crystal & space group & method & remark & result & measured \\
\hline
Sc$_{2}$Se$_{2}$S & C2/m & phonons at Γ and the response to a field (r2SCAN) & - & static dielectric constant used in AMSET 22.5; effective POP energy 37 meV & - \\
sulvanite Cu3NbSe4 & P-43m & r2SCAN+rVV10 & - & bulk modulus B$_{0}$ 42 GPa & - \\
(10$\bar{2}$) BaPd$_{2}$S$_{4}$ surface & P2$_{1}$/m & r2SCAN meta-GGA & perhaps lowered by a distortion & surface energy per unit area 0.36 J/m2 & - \\
NaP & P2$_{1}$2$_{1}$2$_{1}$ & r2SCAN meta-GGA & - & crystallographic density D$_{x}$ 2.11 g/cm3; formation energy with respect to competing phases -21 meV atom⁻¹; atomisation energy per atom 2.74 eV per atom & - \\
Pb$_{7}$Bi$_{4}$Se$_{13}$ & C2/m & HSE06 hybrid DFT & - & calculated smallest direct band-gap energy E$_{g}$,dir 0.95 eV & band gap 0.23 eV (diffuse reflectance) \\
NaLiS & P4/nmm & HSE06+D3 & - & atomic volume 16.0 Å3/atom & - \\
Sr2ZrNb4O9 & P4/mmm & r2SCAN meta-GGA & - & current spin polarization P (majority minus minority) 0.00 %; minimum directional plasma frequency 0.83 eV; maximum directional plasma frequency ω$_{p}$,max 2.59 eV; ρ$_{0λ}$ 45.4 10⁻¹⁶ Ω m²; ρλ along the best axis 33.6 10⁻¹⁶ Ω m²; ρ$_{0λ}$ along the worst transport axis 150.7 10⁻¹⁶ Ω m² & - \\
V$_{2}$WCr & Immm & DFT (PBEsol) & - & formation energy from the elements -0.06 eV per atom & - \\
KSn$_{4}$Te$_{5}$ & C2/m & r2SCAN+rVV10 & - & net spin moment 0.00 Bohr magnetons per atom & - \\
Y-123 (Ba$_{2}$YCu$_{3}$O$_{7}$) & - & r2SCAN, quasi-harmonic to first order & - & average linear CTE at 300 K (r2SCAN) 14.4 ×10⁻⁶ K⁻¹; r2SCAN average linear TEC in the range 300–1000 K 15.7 ×10⁻⁶ K⁻¹; thermodynamic Gruneisen parameter γ$_{th}$ at T = 300 K from the r2SCAN meta-GGA 1.84; α$_{V}$ B$_{T}$ (300 K, r²SCAN) 4.91 MPa/K & linear thermal expansion coefficient 14.4 10⁻⁶/K (303 to 773 K, oxygen-deficient, O7-delta), Grüneisen parameter 1.6 (293 K, optimal oxygen content, O7-δ) \\
(10$\bar{1}$2) Lu$_{2}$Se surface & P6$_{3}$/mmc & r2SCAN+rVV10 & - & surface energy per unit area 1.18 J/m2 & - \\
(211) ordered Ba$_{0.5}$Sr$_{0.5}$Hf$_{0.5}$Zr$_{0.5}$O$_{3}$ surface & F$\bar{4}$3m & r2SCAN meta-GGA & - & surface energy per unit area 1.52 J/m2 & - \\
Zr$_{4}$N$_{3}$ & C2/m & isotropic Eliashberg theory in r2SCAN & - & isotropic Eliashberg T$_{c}$ 1.2 K & - \\
CsCl-type ScPd & - & r2SCAN meta-GGA & - & modulus of rigidity (G) 40 GPa; Young's modulus 109 GPa & - \\
Sc3BO6 & Pnma & r2SCAN meta-GGA & - & crystallographic density D$_{x}$ 3.70 g/cm3; formation energy with respect to competing phases 32 meV atom⁻¹; atomisation energy per atom 7.06 eV per atom & - \\
SrTi$_{2}$Bi$_{2}$O & P4/mmm & DFT (PBEsol) & - & bulk modulus B$_{0}$ 73 GPa & - \\